When HfNb3Si2C6 (P3m1) (on the lattice of HfTi3Si2C6) is calculated with HSE, the calculated band gap E_g is 0.0 eV. We ran HSE on Au₂CuPbTe₄ (I-42m) and found that its lowest zone-centre optic mode frequency (negative when imaginary) is 36.39 cm-1. When P (Cmce) at ambient pressure is measured, the volume is 19.03 Å³/atom (293 K, diffraction). When P (Pa-3) (at a pressure of 3 GPa) is calculated with HSE06+D3(BJ), the volume is 13 Å³/atom. We ran PET-OMat-S (machine-learned potential) on MnRh₂Al₄ (R-3m) and found that its Hill shear modulus is 66.30 GPa, its VRH Young's modulus is 171.8 GPa, its elastic constant C11 is 253.9 GPa, its elastic constant C12 is 111.3 GPa, its elastic constant C13 is 75.28 GPa and its elastic constant C33 is 237.1 GPa. We ran r²SCAN on Fe₄PtMn₃ (C2/m) and found that its DOS within ~0.2 eV of E_F is 0.905 states/eV per atom, its spin polarization P close to the Fermi level is -5.92 % and its largest local spin magnetic moment μ_spin is 3.135 μB. When CsNiO₂ (Cmcm) (↑↓↑↓ spin stacking of (010) planes) is calculated with r²SCAN, the volume is 22 Å³/atom. We ran HSE on RuSnPb (Ima2) and found that its volume is 20 Å³/atom. When Cu₃Si₂GeP₆ (C2) is calculated with SevenNet-l3i5 (machine-learned potential), the Hill shear modulus is 27.56 GPa, the VRH Young's modulus is 74.95 GPa, the Poisson's ratio ν_H in the Hill approximation is 0.360, the polycrystalline P-wave velocity is 5.744 km/s, the S-wave velocity of the polycrystalline material is 2.690 km/s and the Debye temperature (elastic) is 341.8 K. We ran GGA-PBEsol on BaAg2HfSe4 (I222) (remark: doubtful) and found that its direction-averaged optical dielectric constant is 8.334 and its n_avg (long-wavelength limit, mean over directions) is 2.887. We ran GGA-PBEsol on Mn₅Ru (Amm2) and found that its volume is 11 Å³/atom. We ran LDA (VWN) on ThCr2Si2-type BaRu₂As₂ (keeping the BaMn₂As₂ lattice) and found that its DOS within ~0.2 eV of E_F is 0.480 states/eV per atom. We ran HSE12s on Zr₂WTi₂C₅ (R-3m) (at a pressure of 8 GPa) and found that its DOS within ~0.4 eV of E_F is 0.167 states/eV per atom. We ran GW (G₀W₀@PBE) on Mg₄S₂SeTe (P3m1) (under biaxial strain of +2% in the (0001) plane, other dimensions fixed) and found that its calculated band gap E_g is 2.8 eV. When Ba₂CuO₃ (Immm) (under biaxial strain of +3.6% in the (001) plane, other dimensions fixed) is calculated with r²SCAN, the average distance from each atom to its closest neighbor is 2.224 angstrom, the minimum distance from O to its nearest neighbors is 1.919 angstrom and the maximum distance from O to its first-shell neighbors is 2.132 angstrom. When Sr₃HfSnO₇ (I4mm) (keeping the Ca₃HfSnO₇ lattice) is calculated with evGW0@r2SCAN, the calculated band gap E_g is 5.8 eV. We ran BEEF-vdW on W2NiAg (Pmm2) (at 4 GPa) and found that its DOS within ~0.2 eV of E_F is 0.725 states/eV per atom and its average band velocity magnitude at E_F is 3.561 10⁵ m/s. We ran mBEEF on Sn₂H₄O₂SSe (Pc) (remark: doubtful: it includes the strain energy of another functional's geometry) and found that its ΔE_f is -0.3 eV per atom. When VMnFeMg (P42/mmc) is calculated with PET-OMat-S (machine-learned potential), the energy relative to the ordered F-43m structure is 13.58 meV per atom. We ran HSE on In₇PBi₄Sb₂ (R3m) and found that its calculated band gap E_g is 0.0 eV. When LaAg₂BiO₂Se₂ (P4mm) is calculated with GGA-PBEsol, the ΔE_f is -1.3 eV per atom. When In3Ga4Sb3As4 (R3m) (-2% biaxial strain in the (10-10) plane) is calculated with r²SCAN, the strain energy is 8.262 meV per atom and the average of the two in-plane principal stresses (tension taken as positive) is -2.324 GPa. We ran GGA-PBEsol on Li2AgAsSeS3 (Cm) (-1.2% biaxial strain in the (100) plane) and found that its strain energy is 1.382 meV per atom and its average of the two in-plane principal stresses (tension taken as positive) is -0.785 GPa. We ran DD-r2SCANH+SOC on C₅H₄Br₂OS₂ (C2/c) and found that its calculated minimum vertical band gap is 4.673 eV. When Hg₇In (Fm-3m) is calculated with LDA, the DOS within ~0.2 eV of E_F is 0.201 states/eV per atom. We ran r²SCAN on Cu2SnTe3 (Imm2) (+1.5% biaxial strain in the (010) plane) and found that its DOS within ~0.2 eV of E_F is 0.113 states/eV per atom, its strain energy is 3.900 meV per atom and its average of the two in-plane principal stresses (tension taken as positive) is 1.417 GPa. We ran HSE on VSn₂S₄Se₂ (C2/m) and found that its magnetization M is 0.1 μB per atom. When Co₄FePtNi₁₂ (P-1) (under uniaxial strain of -2% in the [100] direction) is calculated with GGA-PBEsol, the volume is 11 Å³/atom. Experiment gives CO2 (solid, Pa-3) at ambient pressure a density of 1.56 g/cm³ (solid). We ran HSE06+D3 on CO2-III (Cmce) (at 2 GPa) and found that its a is 5.229 angstrom, its b-axis length is 4.681 angstrom, its unit-cell edge length c is 6.315 angstrom, its mass density is 1.891 g/cm³, its average distance from each atom to its closest neighbor is 1.161 angstrom and its minimum distance from O to its nearest neighbors is 1.161 angstrom. When PbHg₂SnS₄ (Pmmm) is calculated with PET-MAD-S 1.6 (machine-learned potential), the ΔE_f is -0.3 eV per atom. In experiments on Co (A1, Fm-3m), the band gap is 0 eV (metallic, no gap). We ran HSE on fcc Co (parallel spin alignment) and found that its calculated band gap E_g is 0.0 eV. We ran GGA-PBEsol on CuMnGaS₃ (P1) (90° spin spiral) and found that its largest local spin magnetic moment μ_spin is 4.119 μB and its E − E(FM start) is -12.08 meV per Mn atom. When Pb₂HgSeTe₂ (I4/mmm) is calculated with PET-OMat-S (machine-learned potential), the bulk modulus is 32 GPa.